## TaWN (R3m), (1,1) superlattice
GGA-PBEsol results
volume: 12.5 Å³/atom

## Ga2SeS, sheet, two layers, parallel, Se over Ga
DFT-LDA results
remark: doubtful
electron affinity: 4.26 eV

## SnSSe, atomically thin sheet, two monolayers stacked with a 180° twist, selenium above selenium
PBE0@PBE results
remark: doubtful
ionization energy: 7.26 eV

## HfZrTi2N2 (P21), 2 + 2 superlattice
r²SCAN results
density of states within about 0.4 eV of the Fermi level: 0.465 states/eV per atom

## SnSeTe, atomically thin sheet, parallel bilayer, Te-on-Te stacking
PBE+D3(BJ) results
lattice constant a: 3.956 Å
mean distance to the nearest neighbour: 2.827 Å
height between the outermost atoms: 9.592 Å
spacing of the two layers' centres: 6.183 Å

## Ti2AlC MAX phase (P63/mmc)
RPBE results
density of states within about 0.4 eV of the Fermi level: 0.388 states/eV per atom

## CoNiGeSi (Pmm2)
rSCAN results
remark: doubtful: it includes the strain energy of another functional's geometry
formation energy: -0.16 eV/atom

## NaAuO (Cmme)
SevenNet-l3i5 (machine-learned potential) results
shear modulus (Hill average): 6.12 GPa
Young's modulus (Hill average): 17.50 GPa
highest zone-centre vibration of the computed cell: 599.2 cm⁻¹
Poisson's ratio (Hill average): 0.430
longitudinal speed of sound in a polycrystal: 2.729 km/s
transverse speed of sound in a polycrystal: 0.959 km/s

## InGaS₂, atomically thin sheet, two monolayers in the same orientation, sulfur above gallium
PBE+D3 results
remark: doubtful
ionization energy: 5.72 eV

## SbGaSe₂S, atomically thin sheet, two monolayers in the same orientation, selenium above sulfur
PBE+D3 results
remark: doubtful
ionization energy: 5.33 eV

## RbAgY₂F₈ (P2/m), (1,1) superlattice
GGA-PBE results
calculated band gap: 3.08 eV

## Mo₂TeSSe₂ (R3m), (2,2) superlattice
PET-MAD-S 1.6+D3(BJ) (machine-learned potential) results
volume: 21.0 Å³/atom

## RuPtNi2Si2Ge2 (P1), 2 + 2 superlattice
MACE-MPA-0 (machine-learned potential) results
bulk modulus: 153 GPa

## Ru₂IrCo (I4/mmm)
GGA-PBE results
density of states within about 0.4 eV of the Fermi level: 1.291 states/eV per atom

## Ag₂InGaSe₄ (I4̄), (3,3) superlattice
SevenNet-0 (machine-learned potential) results
formation energy: -0.45 eV/atom

## Mg₄SiGe (P4/nmm), (2,2) superlattice
PET-MAD-S 1.6 (machine-learned potential) results
volume: 21.3 Å³/atom

## Ti₂CoCu (P4/nmm)
MS2 results
density of states within about 0.4 eV of the Fermi level: 0.714 states/eV per atom
spin polarisation near the Fermi level: -9.84 %
largest spin moment on one atom: 1.528 μB

## Y₂MnNiO₆ (P6̄m2), (1,1) superlattice
DFT-LDA results
net magnetic moment: 0.37 μB/atom
observed: Y2MnNiO6 (P21/c): saturation moment per atom 0.485 μB (polycrystal, magnetisation at 5 K and 5 T)

## BiAlO3 (R3m)
GGA-PBEsol results
volume: 11.1 Å³/atom

## NbSTe (R3m)
PBE+D3(BJ) results
formation energy: -0.80 eV/atom

## Ga₂AlInN₂As₂ (P3m1), (1,1) superlattice
r²SCAN results
calculated band gap: 0.00 eV

## La₂AlGaO₆ (P4/mmm), (2,2) superlattice
GGA-PBEsol results
mean electron effective mass: 0.55 m_e

## BaPbHfSnO₆ (P4mm), (1,1) superlattice
r²SCAN results
calculated band gap: 3.19 eV

## MoTe2, sheet, two layers, turned 180°, Te over Mo
GGA-PBE results
calculated smallest direct gap: 1.063 eV

## MoWO₆ (Pmm2), (3,3) superlattice
GGA-PBE results
density: 5.383 g/cm³
mean distance to the nearest neighbour: 1.816 Å
lattice constant a: 5.316 Å
lattice constant b: 15.93 Å
lattice constant c: 4.106 Å
mean distance from W to its 5 nearest neighbours: 1.875 Å

## Ag2Li4BiSb (P4/mmm), 1 + 1 superlattice
GGA-PBEsol results
remark: doubtful: the cells may differ in a second way, such as a distortion that only some of them made, so their differences needn't come from the stated change
volume: 17.7 Å³/atom

## InTe, atomically thin sheet, parallel bilayer, Te-on-Te stacking
DFT-LDA results
binding energy of the two layers: 0.067 J/m²

## SnGe₃ (Pmn2₁)
GGA-PBE results
formation energy: 0.05 eV/atom

## WSSe, sheet, two layers, turned 180°, S over Se
vdW-DF-cx results
remark: doubtful
ionization energy: 4.64 eV

## Co₂Ni₂CuPd (P3m1), (1,1) superlattice
GGA-PBE results
volume: 12.0 Å³/atom

## CoCl₂, atomically thin sheet, parallel bilayer, Cl-on-Cl stacking
GGA-PBEsol results
net magnetic moment: 1.00 μB/atom

## WSeTe, sheet, two layers, parallel, Te over Se
PBE+D3(BJ) results
remark: doubtful
ionization energy: 5.26 eV